| formula | space group | system | method | remark | result | experiment |
|---|---|---|---|---|---|---|
| monoclinic MgGa₂SnN₄ | Pm | neutral vacant Ga site (site 2 of 2), supercell of 32 atoms | DD-RSH-CAM | - | theoretical widest band gap in the vicinity of the Fermi level 2.423 eV; theoretical energy gap between occupied and unoccupied states 2.423 eV; total magnetic moment per cell 3 Bohr magnetons; maximum spin magnetic moment on a single atom 0.734 Bohr magnetons | - |
| Ba2Hf3O8 | C2/m | - | revPBE0 | - | theoretical widest band gap in the vicinity of the Fermi level 6.610 eV; theoretical energy gap between occupied and unoccupied states 6.610 eV | - |
| trigonal ZnHfN₂ | P3m1 | N-site Si (6-fold site), 1/18 substitution | hybrid DFT (HSE06) | - | theoretical widest band gap in the vicinity of the Fermi level 1.008 eV; theoretical energy gap between occupied and unoccupied states 0.932 eV; total magnetic moment per cell 1 Bohr magnetons; maximum spin magnetic moment on a single atom 0.225 Bohr magnetons | - |
| beta-MgMoO₄ | - | Mg-site P (site 1 of 2), 25% P doping | DFT (PBEsol) | doubtful | theoretical widest band gap in the vicinity of the Fermi level 1.895 eV | undoped MgMoO4 (C2/m): band gap 4.97 eV (single crystal, optical absorption edge) |
| trigonal BaMgAg₂V₂O₈ | P-3 | vanadium-site W, 1/6 substitution | DFT (PBEsol) | - | theoretical widest band gap in the vicinity of the Fermi level 2.432 eV; theoretical energy gap between occupied and unoccupied states 0.000 eV | - |
| triclinic MgBi₂F₁₂ | P-1 | F-site O (site 4 of 6), 1/24 substitution | r2SCAN+D3(BJ) | - | theoretical widest band gap in the vicinity of the Fermi level 2.187 eV; theoretical energy gap between occupied and unoccupied states 2.187 eV | - |
| cubic CeO₂ | - | Ce-site Hf, 1/8 substitution | DFT (PBEsol) | - | theoretical widest band gap in the vicinity of the Fermi level 1.895 eV; theoretical energy gap between occupied and unoccupied states 1.895 eV | undoped CeO2 (cubic, Fm-3m): band gap 3.2 eV |
| Hf₄ZrSe₈Te₂ | - | atomically thin sheet | sX-LDA | - | theoretical widest band gap in the vicinity of the Fermi level 0.206 eV; theoretical energy gap between occupied and unoccupied states 0.206 eV | - |
| kesterite-type Cu₂ZnSnSe₄ | - | Sn-site Re, 1/5 substitution | HISS | - | theoretical widest band gap in the vicinity of the Fermi level 1.173 eV; theoretical energy gap between occupied and unoccupied states 1.173 eV; total magnetic moment per cell 1 Bohr magnetons; maximum spin magnetic moment on a single atom 0.692 Bohr magnetons | undoped Cu2ZnSnSe4 (I-4): band gap 1.0 eV |
| monoclinic CaFeO₂Cl | C2/m | Ca-site Ag, 1/6 substitution | B3LYP | not the ground state | theoretical widest band gap in the vicinity of the Fermi level 1.392 eV; theoretical energy gap between occupied and unoccupied states 1.392 eV; total magnetic moment per cell 29 Bohr magnetons; maximum spin magnetic moment on a single atom 4.109 Bohr magnetons | - |
| tetragonal ordered Mg₀.₅Zn₀.₅S | P-4m2 | Mg-site In, 1/8 substitution | HISS | - | theoretical widest band gap in the vicinity of the Fermi level 3.027 eV; theoretical energy gap between occupied and unoccupied states 0.547 eV; total magnetic moment per cell 1 Bohr magnetons; maximum spin magnetic moment on a single atom 0.266 Bohr magnetons | - |
| cubic MgO₂ | - | Mg-site Hf, 1/8 substitution | hybrid DFT (HSE06) | - | theoretical widest band gap in the vicinity of the Fermi level 4.169 eV; theoretical energy gap between occupied and unoccupied states 4.169 eV | MgO2 (Pa-3): optical gap 4.41 eV (nanostructure, UV-Vis absorption) |